{"formula": "ZrNa2S3", "sg": "#12", "case": "temperature: 300, bands: hse06, carriers: holes, doping: 19", "xc": "phonons at Γ and the response to a field (r2SCAN)", "AMSET input static dielectric constant ε_0": 17.3, "effective polar phonon frequency in energy units [meV]": 39}
{"formula": "ZnPt2", "sg": "#139", "xc": "r2SCAN meta-GGA", "resistivity ρ at 300 K [micro-ohm cm]": 4.2}
{"formula": "HgNaF3", "sg": "#161", "xc": "HSE06 hybrid DFT", "calculated band gap [eV]": 3.43}
{"formula": "ordered MnAs0.25P0.75", "sg": "#6", "xc": "r2SCAN, from the Fermi surface", "average unscreened plasma frequency [eV]": 2.18}
{"formula": "Bi2Li", "sg": "#139", "xc": "r2SCAN+rVV10", "density [g/cc]": 9.13, "atomisation energy per atom [eV per atom]": 2.44, "total DOS at the Fermi energy [per eV per atom]": 0.35}
{"formula": "LaCsO2", "sg": "#194", "xc": "DFT (PBEsol)", "high-frequency dielectric constant ε_∞": 4.24, "frequency of the softest optical mode at the Brillouin-zone center [1/cm]": 33, "highest zone-centre phonon wavenumber with the longitudinal-optical (LO) correction [1/cm]": 443}
{"formula": "GaLuF6", "sg": "#148", "case": "gap: HSE06, wavelength: 589, thickness: 500", "xc": "r2SCAN with independent particles and HSE06's gap, at long wavelengths", "independent-particle refractive index in the long-wavelength limit": 1.42, "long-wavelength birefringence in the independent-particle approximation": 0.001}
{"formula": "Th2CP", "sg": "#166", "xc": "DFT (PBEsol)", "electron-phonon-coupling-weighted log-average phonon energy [meV]": 21.9, "London penetration depth λ_L in the clean limit [nm]": 61, "ξ_0 (clean limit) [nm]": 349, "Fermi-surface variation of the superconducting energy gap Δ [%]": 36, "λ_ep⟨(ħω)²⟩ [meV²]": 389}
{"formula": "KW2O6", "sg": "P4/mmm", "xc": "DFT (PBEsol)", "proportion of the expansion from γ > 0 modes offset by γ < 0 modes at room temperature in PBEsol [%]": 10}
{"formula": "FeBiO3", "sg": "#161", "xc": "DFT-LDA", "density [g/cc]": 8.97, "lab value": "density 8.331 g/cm³ (perovskite, from unit-cell volume)"}
{"formula": "LiPS4", "sg": "#12", "xc": "r2SCAN meta-GGA", "density [g/cc]": 1.86, "ΔE vs. competing phases [meV atom⁻¹]": 26, "atomisation energy per atom [eV per atom]": 3.35}
{"formula": "Ba2IrH4", "sg": "I4/mmm", "xc": "r2SCAN meta-GGA", "ΔE_f [eV per atom]": -0.66}
{"formula": "KOH", "sg": "Cmc21", "xc": "r2SCAN+rVV10", "ΔE_f [eV per atom]": -1.48, "lab value": "KOH (P21/m): formation enthalpy -424.7 kJ/mol (298 K)"}
{"formula": "GaPtGe", "sg": "#62", "case": "wavelength: 633, thickness: 10", "xc": "DFT (PBEsol)", "lowest plasma energy E_p over electric-field directions [eV]": 5.93, "power reflection coefficient at 633 nm [%]": 61, "quasi-static Q_LSPR (−ε_1/ε_2) at 633 nm": 0.44, "color coordinate L*": 80, "CIELAB red–green component": 2, "CIELAB b*": 2}
{"formula": "K4Nb3SbO12", "sg": "R-3m", "xc": "r2SCAN meta-GGA", "density [g/cc]": 4.91, "atomisation energy per atom [eV per atom]": 5.49}
{"formula": "BeSiAsP", "sg": "#25", "xc": "LAK", "calculated band gap [eV]": 1.24}
{"formula": "FeNi3O4", "sg": "#12", "xc": "a learned potential, Reuss's bound at 300 K, on a structure that the potential relaxed and DFT didn't", "Reuss-averaged bulk modulus B_R at room temperature (ML potential) [GPa]": 193}
{"formula": "TcLaAsO", "sg": "#129", "xc": "r2SCAN meta-GGA", "calculated band gap [eV]": 0.00}
{"formula": "Bi3NaO4I2", "sg": "#38", "xc": "HSE06 hybrid DFT", "magnetization M [μ_B/atom]": 0.00}
{"formula": "CaCN2", "sg": "R-3m", "xc": "HSE06 hybrid DFT", "remark": "without LO-TO splitting", "highest-frequency Γ mode without LO–TO splitting [1/cm]": 2089, "lab value": "highest zone-centre phonon 2031 cm⁻¹ (powder, IR absorption)"}
{"formula": "Na2TeO4", "sg": "#74", "xc": "r2SCAN meta-GGA", "density [g/cc]": 4.07, "ΔE vs. competing phases [meV atom⁻¹]": 65, "atomisation energy per atom [eV per atom]": 3.75, "lab value": "Na2TeO4 (orthorhombic, Pbcn): density 4.28 g/cm³ (measured density)"}
{"formula": "SrPd9Si2P3", "sg": "P63/mmc", "xc": "r2SCAN meta-GGA", "volume [Å^3/atom]": 16.9}
{"formula": "ordered Mg0.5Cd0.5CuSb", "sg": "#115", "xc": "phonons alone in r2SCAN, at 300 K", "electron mean free path λ at room temperature (r2SCAN) [nm]": 15.6}
{"formula": "CdCa4O5", "sg": "#87", "xc": "a fit to the RPA's screening (on r2SCAN's bands)", "screening wave vector [Å⁻¹]": 1.44}
{"formula": "CsPbF3", "sg": "R3c", "xc": "HSE06 hybrid DFT", "calculated minimum direct energy gap [eV]": 4.77}
{"formula": "BaLiSb", "sg": "#62", "xc": "r2SCAN+rVV10", "electron band mass [m_0]": 0.50}
{"formula": "RbBaAs", "sg": "F-43m", "xc": "r2SCAN+rVV10", "magnetization M [μ_B/atom]": 0.00}
{"formula": "MgYLiSb2", "sg": "#156", "xc": "HSE06 hybrid DFT", "calculated band gap [eV]": 0.86}
{"formula": "Au2LiI3", "sg": "#69", "xc": "r2SCAN+rVV10", "frequency of the softest optical mode at the Brillouin-zone center [1/cm]": -12, "highest zone-centre phonon wavenumber with the longitudinal-optical (LO) correction [1/cm]": 235}
{"formula": "TaCaB4", "sg": "#191", "xc": "r2SCAN meta-GGA", "ρ(300 K) for 8 nm × 8 nm wire from r2SCAN [micro-ohm cm]": 27.5}
{"formula": "Zr4Re3", "sg": "P6/mmm", "xc": "r2SCAN meta-GGA", "unscreened plasma frequency ω_p from the r²SCAN functional [eV]": 3.78, "ρ(300 K) for 8 nm × 8 nm wire from r2SCAN [micro-ohm cm]": 45.1, "ρ_ph(77 K) from Ziman's formula with r2SCAN [micro-ohm cm]": 6.08, "r2SCAN phonon-limited TCR at room temperature [% per K]": 0.36, "τ_Drude (300 K, r2SCAN) [fs]": 9.4, "resistivity anisotropy ρ_max/ρ_min (r2SCAN)": 1.9}
{"formula": "Nb2Cs3Br9", "sg": "#194", "xc": "r2SCAN+rVV10", "magnetization M [μ_B/atom]": 0.00}